DFT results

SnSi₂O₆ (001) [C2/c], 10.2 Å thick by PET-OMat-S (machine-learned potential) -> surface energy σ 1.57 J/m^2
MgCd₂Zn₃O₆ [P3m1], neutral Zn vacancy (site 3 of 3), supercell of 36 atoms by PBE (remark: doubtful: the moment doesn't fit the electron count, so bands are partly filled on this k-mesh) -> calculated widest gap in the density of states around EF 0.362 eV, calculated HOMO-LUMO energy gap ΔEHL 0.000 eV
Sn₂SiGeO₈ [Cmmm] by rigid-ion Morse (force field) -> energy of mixing ΔE_mix (reference states: SnGeO₄ and SnSiO₄, both in space group Cmmm) 5.325 meV atom⁻¹
In2GaAlO6 [P-6m2], neutral Ga interstitial, 30-atom cell by PBE -> calculated widest gap in the density of states around EF 0.920 eV, calculated HOMO-LUMO energy gap ΔEHL 0.000 eV
Ti₃Se₄ [P6₃/m], neutral Se vacancy (6-fold site), supercell of 28 atoms by r2SCAN -> density of states N(E) averaged over approximately EF ± 0.4 eV 0.631 states/eV per atom
TaPO [P21/c] by r2SCAN -> calculated electronic band gap 0.00 eV
WMoSe2Te2 [P-6m2], Ta substituting for W, 1 in 4 by SCAN (remark: doubtful: it includes the strain energy of another functional's geometry) -> substitution energy E_sub -0.64 eV
Cd₈TeSe₆S [F-43m] by PBE -> CBM effective mass 0.05 m_0
NbMnP [Pnma] by r2SCAN -> density of states N(E) averaged over approximately EF ± 0.4 eV 0.663 states/eV per atom, degree of spin polarisation around EF -2.83 %, maximum site-projected spin moment 2.220 μB; vs measured: ordered moment = 1.2 μB (orthorhombic Pnma, for Mn, earlier magnetic structure determination)
MgCdHgTe₃ [Imm2], neutral Te vacancy (next to 2 Cd and 2 Mg), 30-site supercell, all Δμ = 0 relative to the elemental phases by PBEsol -> formation energy 2.66 eV
ScIn₂AlO₆ [R3], Zn-for-Al substitution, 1 of 4 replaced by PBE -> cell length a 5.352 Å, c-axis lattice parameter 14.27 Å, mean dopant–neighbour distance over the 6 closest atoms 2.100 Å, relative change in volume per atom 1.662 %
MgCdZn₂O₄ [Amm2] by MACE-MPA-0 (machine-learned potential) -> average volume per atom 14.1 Å³ per atom
Li2TaNbO6 [R3] by HSE06@PBE -> calculated widest gap in the density of states around EF 5.554 eV, calculated HOMO-LUMO energy gap ΔEHL 5.554 eV
MgZnGe2O6 [R3] by PBE (remark: doubtful: it includes the strain energy of another functional's geometry) -> enthalpy of formation -1.82 eV atom⁻¹
In₃GaAl₂Sb₆ [P-4m2], neutral Sb vacancy (site 3 of 3), supercell of 24 atoms by PW91 -> calculated HOMO-LUMO energy gap ΔEHL 0.000 eV
H4CdZnO4 [P2/m], sheet, 2 layers by r2SCAN+D3(BJ) -> E_vac − E_CBM 1.52 eV